Tl4HgI6 (P4/mnc): theory against experiment

Volume
- calculated, r²SCAN+rVV10: 36.71 Å³/atom
- lab: 37.56 Å³/atom (diffraction)